First-principles data

Calculations on wurtzite ZnS (P63mc) with HSE06@PBE yield a theoretical E$_g$ (direct) of 3.215 eV. Measurements on ZnS (P63mc) find a band gap of 3.91 eV (2H, 2 K, gap at Gamma).
Calculations on Nb3CN2 (Immm) with PET-OMat-S (machine-learned potential) yield a bulk modulus K of 277 GPa.
Calculations on bcc tungsten with r2SCAN+SOC yield a D(E) averaged from about 0.4 eV below to about 0.4 eV above E$_F$ of 0.392 states/eV per atom.
Calculations on a K$_{\mathrm{i}}$[0] center in GaNaK$_2$P$_2$ (C2/c, no. 15) (supercell of 24 atoms) with DFT (PBE) (remark: doubtful: the moment doesn't fit the electron count, so bands are partly filled on this k-mesh) yield a total spin moment per cell of 0.733 Bohr magnetons and a max. atomic spin moment m$_s$ of 0.054 Bohr magnetons.
Calculations on a Sn$_{\mathrm{Si}}$ center (site 4 of 4) in MoTi$_3$Si$_4$ (Pm, no. 6) (x_Sn = 6.25%) with DFT (PBEsol) yield an a of 4.967 angstrom, a b of 3.686 angstrom, a lattice constant c of 6.389 angstrom, an average nearest-neighbor distance at the 9-coordinate dopant site of 2.686 angstrom and an atomic volume change ΔΩ/Ω$_0$ of 2.331 %.
Calculations on the (11$\bar{2}$0) face of ordered Ga$_{0.5}$Al$_{0.5}$Sb (R3m, no. 160) (6.5 Å thin film) with DFT (PBE) (remark: doubtful: it includes the strain energy of another functional's geometry) yield an E$_{surf}$ of 0.51 J/m².
Calculations on Ga2AlP3 (I-4m2) with DFT (PBE) yield a theoretical band gap of 1.66 eV.
With PBE+D3, we obtain for B1 cadmium(II) oxide a cell volume per atom of 13.6 A^3/atom. As measured, CdO (Fm-3m) has a volume of 12.94 Å³/atom (diffraction).
Calculations on GaP (R-3m) with PBE0@PBE yield a theoretical E$_g$ (direct) of 2.528 eV. Measurements on GaP (F-43m) find a smallest direct gap of 2.74 eV (approximate).
With DFT (PBEsol), we obtain for the (100) surface of costibite CoSbS (Pmn21) (7.2 Å film) an avg. NN distance r$_{NN}$ of 2.214 angstrom, a film thickness (nucleus to nucleus) of 5.441 angstrom and a separation of the closest pair of atoms of 2.076 angstrom.
With PBE+D3(BJ), we obtain for the (001) face of Sn$_2$MgO$_5$ (Cmcm, no. 63) (10.2 Å thin film) an ionization energy of 6.38 eV.
With r2SCAN meta-GGA, we obtain for the (010) face of Hg$_3$Cd$_2$ZnS$_3$Te$_3$ (Cm, no. 8) (13.0 Å thin film) an electron affinity χ of 4.68 eV.
With r2SCAN meta-GGA, we obtain for a Ca$_{\mathrm{Y}}$ center in Ga$_5$CoY (P4/mmm, no. 123) (1-in-4 replacement) a D(E) averaged from about 0.4 eV below to about 0.4 eV above E$_F$ of 0.314 states/eV per atom.
With PET-OMat-S (machine-learned potential), we obtain for ordered Hf$_{0.5}$Ti$_{0.5}$O$_2$ (P2$_1$, no. 4) a cell volume per atom of 10.8 A^3/atom.
With r2SCAN meta-GGA, we obtain for the (001) face of lanthanum niobate (LaNbO$_4$) (I4$_1$/a, no. 88) (8.8 Å thin film) an electron affinity χ of 2.91 eV.
Calculations on HfZrSi2O8 (I-4m2) with HSE06@PBE yield a theoretical band gap of 7.12 eV.